DFT results

Q: What does SevenNet-0+D3(BJ) (machine-learned potential) give for rhombohedral ordered Mg₀.₅Cd₀.₅GeO₃ (R3, #146)?
A: The mean atomic volume is 10.7 Å³ per atom.

Q: What does SevenNet-0 (machine-learned potential) give for monoclinic ordered Cd₀.₅Zn₀.₅Se (Cm, #8)?
A: The mean atomic volume is 26.7 Å³ per atom.

Measurements on PbBr2 (Pnma) find a volume of 30.34 Å³/atom (diffraction).
Task: estimate the DFT-LDA result for orthorhombic PbBr₂ (Cmce, #64) (remark: doubtful: a label or description may not fit the structure that was computed).
Answer: mean atomic volume 33.6 Å³ per atom

In the lab, InAu2Sc (Fm-3m) shows a volume of 18.73 Å³/atom (diffraction).
Q: What does DFT (r2SCAN) give for cubic InAu₂Sc (Fm3̄m, #225)?
A: The mean atomic volume is 19.2 Å³ per atom.

Q: What does DFT (PBEsol) give for FeSi-type CoSi?
A: The mean atomic volume is 10.5 Å³ per atom.

Task: estimate the DFT (PBEsol) result for cubic Ca₄ClF₇ (P4̄3m, #215).
Answer: mean atomic volume 14.8 Å³ per atom

Q: What does r²SCAN+D3(BJ)-ATM give for tetragonal ordered GaP₀.₅Sb₀.₅ (I4̄2d, #122)?
A: The mean atomic volume is 23.8 Å³ per atom.

Q: What does DFT (PBEsol) give for monoclinic Ni₇Co₂Mn₃ (P2/m, #10)?
A: The mean atomic volume is 10.6 Å³ per atom.

Task: estimate the optB88-vdW result for SiGe3 (P-4m2).
Answer: mean atomic volume 23.2 Å³ per atom

Task: estimate the PET-OMAD-S (machine-learned potential) result for B20 PtAl.
Answer: mean atomic volume 14.4 Å³ per atom

Experimentally, PdSr2O3 (Immm) has a volume of 15.05 Å³/atom (diffraction).
Task: estimate the CHGNet 0.3.0 (machine-learned potential) result for orthorhombic PdSr₂O₃ (Immm, #71).
Answer: mean atomic volume 15.6 Å³ per atom

Q: What does DFT (PBEsol) give for tetragonal CoLiAs (P4/nmm, #129)?
A: The mean atomic volume is 13.8 Å³ per atom.

Experiment gives FeSe (P4/nmm) a volume of 19.65 Å³/atom (293 K, diffraction).
Q: What does rev-vdW-DF2 give for tetragonal FeSe (P4/nmm, #129) (remark: doubtful)?
A: The mean atomic volume is 18.1 Å³ per atom.

Experiment gives SO3 (Pna21) a volume of 14.49 Å³/atom (diffraction).
Q: What does DFT-LDA give for rhombohedral SO₃ (R3̄c, #167)?
A: The mean atomic volume is 7.7 Å³ per atom.

Q: What does PBE+D3(BJ) give for rhombohedral ordered In₀.₅Ga₀.₅Se (R3m, #160)?
A: The mean atomic volume is 26.7 Å³ per atom.

Task: estimate the PET-OMAD-S (machine-learned potential) result for orthorhombic ordered CsAuBr₁.₅Cl₁.₅ (Fmm2, #42).
Answer: mean atomic volume 30.8 Å³ per atom

Q: What does PET-OMat-S (machine-learned potential) give for orthorhombic Zn₃TeN₄ (Pmn2₁, #31)?
A: The mean atomic volume is 13.0 Å³ per atom.

Q: What does DFT-LDA give for orthorhombic MoCrN₂ (Pmm2, #25) (remark: doubtful)?
A: The mean atomic volume is 8.8 Å³ per atom.

Q: What does DFT (PBE) give for tetragonal In₃Ru (P4₂/mnm, #136)?
A: The mean atomic volume is 23.0 Å³ per atom.

Q: What does rigid-ion Morse (force field) give for monoclinic ordered Sn₀.₅Ge₀.₅O₂ (P2₁/c, #14)?
A: The mean atomic volume is 10.6 Å³ per atom.

Q: What does PET-OMat-S (machine-learned potential) give for tetragonal ordered In₀.₁₂₅Ga₀.₈₇₅Se (P4̄2m, #111)?
A: The mean atomic volume is 24.9 Å³ per atom.

Task: estimate the SevenNet-l3i5 (machine-learned potential) result for tetragonal ordered Ba₀.₅Sr₁.₅AlNbO₆ (I4mm, #107).
Answer: mean atomic volume 12.7 Å³ per atom

Q: What does PW91 give for rhombohedral ScInO₃ (R3c, #161)?
A: The mean atomic volume is 12.5 Å³ per atom.

When InCuSe2 (I-42d) is measured, the volume is 24.26 Å³/atom (diffraction).
Q: What does MACE-MPA-0 (machine-learned potential) give for α-InCuSe₂?
A: The mean atomic volume is 25.4 Å³ per atom.

Task: estimate the SevenNet-l3i5 (machine-learned potential) result for tetragonal ordered Sn₀.₇₅Ge₀.₂₅ (P4̄m2, #115).
Answer: mean atomic volume 32.6 Å³ per atom

Task: estimate the rigid-ion Morse (force field) result for monoclinic Si₂GeO₆ (C2, #5).
Answer: mean atomic volume 13.7 Å³ per atom

Q: What does SevenNet-0 (machine-learned potential) give for orthorhombic ordered InTe₀.₅S₀.₅ (Pmn2₁, #31)?
A: The mean atomic volume is 28.7 Å³ per atom.

In experiments on C (P63/mmc), the volume is 8.82 Å³/atom (diffraction).
Task: estimate the rev-vdW-DF2 result for hexagonal graphite (C).
Answer: mean atomic volume 8.8 Å³ per atom

Q: What does PET-OMAD-S (machine-learned potential) give for tetragonal Cu₂SrSb₂ (P4/nmm, #129)?
A: The mean atomic volume is 21.7 Å³ per atom.

Q: What does SevenNet-0 (machine-learned potential) give for orthorhombic SnRbCsBrCl₅ (Imm2, #44)?
A: The mean atomic volume is 34.3 Å³ per atom.

In the lab, ZnCl2 (P21/c) shows a volume of 25.33 Å³/atom (diffraction).
Task: estimate the DFT-LDA result for orthorhombic ZnCl₂.
Answer: mean atomic volume 22.0 Å³ per atom

Experimentally, VTe2 (C2/m) has a volume of 24.47 Å³/atom (diffraction).
Task: estimate the PBE+D3(BJ) result for 1T-VTe2 (P-3m1).
Answer: mean atomic volume 23.4 Å³ per atom